Simulation summary

crystal; space group; case; functional; remark; result; expt.
Cd1 Mg1 O6 Zn4; P3m1; -; mBJ; -; hole conductivity effective mass (directional harmonic mean) 1.393 mₑ; -
ordered Ga₀.₅Al₀.₅N; P3m1; +3% biaxial strain in the (0001) plane; HSE06@PBE; -; calculated band gap 3.73 eV; -
Li2 Nb1 O6 Ta1; C2/m; +1.2% uniaxial strain along [100]; GGA-PBEsol; -; "lattice constant a 5.098 Å; length of lattice vector b 9.553 Å; unit-cell parameter c 10.10 Å; density 5.310 g cm⁻³; avg. NN distance r_NN 1.978 Å; d_min(Nb–first shell) 1.951 Å"; -
Ag1 Al4 Ir2 Ni1; Cmmm; -; LDA; -; mean atomic volume 13.3 Å3/atom; -
Br6 Co1 Mn1 Tl2; P3̄m1; -; GGA-PBEsol; -; calculated band gap 0.00 eV; -
Cd1 Mg1 S3 Zn1; P3m1; -; SevenNet-l3i5 (machine-learned potential); -; mean atomic volume 23.1 Å3/atom; -
Br6 Sc1 V1; P3̄1m; +2% uniaxial strain along [1-100]; rVV10; -; "lattice constant a 6.615 Å; unit-cell parameter c 6.382 Å; density 4.001 g cm⁻³; avg. NN distance r_NN 2.586 Å; d_min(V–first shell) 2.572 Å; first-shell V bond distance (max.) 2.576 Å"; -
cubic CdS; F4̄3m; +1.5% biaxial strain in the (111) plane; GGA-PBEsol; -; "lattice constant a 5.865 Å; density 4.758 g cm⁻³; avg. NN distance r_NN 2.533 Å; d_min(S–first shell) 2.533 Å; first-shell S bond distance (max.) 2.542 Å; ε_⊥ (normal to the (111) plane) -1.358 %"; unstrained CdS (cubic, F-43m): a = 5.832 Å (300 K), density = 4.82 g/cm³
Al2 La1 Lu1 O6; R32; -; r²SCAN; -; formation energy from the elements -3.62 eV per atom; -
berlinite-type GaPO₄; -; +1.5% shear strain between [1-100] and [0001]; GGA-PBE; -; "avg. NN distance r_NN 1.596 Å; d_min(Ga–first shell) 1.838 Å; first-shell Ga bond distance (max.) 1.849 Å"; -
NiHgF3; Pm-3m; spins alternating (111) planes; GGA-PBEsol; doubtful; density of states N(E) averaged over approximately E_F ± 0.4 eV 0.409 states/eV per atom; -
Au3 Fe3 O8; R32; -; GGA-PBE; -; magnetization M 0.60 Bohr magnetons per atom; -
Mn1 Zn1; Pm3̄m; -; HSEsol; -; maximum site-projected spin moment 3.957 μ_B; Mn0.50Zn0.50 (alloy, β1, CsCl type, Pm-3m): ordered moment = 3.4 μB (for Mn, canted, total Mn moment, neutron diffraction)
O3 Sr1 Zr1; Pm3̄m; on the lattice of SrTiO3; GGA-PBE; -; "lowest optical phonon frequency at Γ (imaginary shown as negative) -151.7 1/cm; mean electronic dielectric constant ε_∞ 4.549; isotropically averaged refractive index n(λ → ∞) 2.133; birefringence (n_e − n_o) 0.000"; -
Si6 Ta1 V1 Zr1; P2; -; GGA-PBE; -; mean atomic volume 14.7 Å3/atom; -
N5 V1 W4; P6̄m2; -; PET-OMAD-S (machine-learned potential); -; mean atomic volume 9.8 Å3/atom; -
C1 Ge1 O1 Sr1; P3m1; -; r2SCAN+rVV10; -; "density of states N(E) averaged over approximately E_F ± 0.2 eV 0.934 states/eV per atom; ⟨v_F⟩ 2.035 10⁵ m/s"; -
Mn2Pt3Si2; Pbam; -; GGA-PBE; -; maximum site-projected spin moment 3.790 μ_B; -
SbFeO3; R3m; -; r²SCAN; -; CBM effective mass 2.77 mₑ; -
Ge2 Pd1 Pt3 Si2; Pm; -; LDA; -; formation energy from the elements -0.61 eV per atom; -
Se4 Sn3 Te2; P3m1; -; PET-OMAD-S (machine-learned potential); doubtful: it includes the strain energy of another functional's geometry; formation energy from the elements -0.22 eV per atom; -
O9 P2 V1 Zn2; I4cm; -; PBE+U; -; maximum site-projected spin moment 1.100 μ_B; ordered moment = 0.66 μB (for V, 1.5 K, neutron powder diffraction)
Br1 F3; Cmc2₁; +1% uniaxial strain along [001]; r2SCAN+D3(BJ); doubtful; "lattice constant a 5.183 Å; length of lattice vector b 7.363 Å; unit-cell parameter c 6.319 Å; avg. NN distance r_NN 1.839 Å; d_min(Br–first shell) 1.770 Å; ⟨ε_⊥⟩ -0.462 %"; Br1 F3 (Cmc21): a = 5.315, b = 7.305, c = 6.624 Å (diffraction, on the paper's own axes)
ordered Mg₀.₇₅Zn₀.₂₅O; Pm3̄m; +2% biaxial strain in the (001) plane; rigid-ion Morse (force field); -; lowest optical phonon frequency at Γ (imaginary shown as negative) 159.2 1/cm; -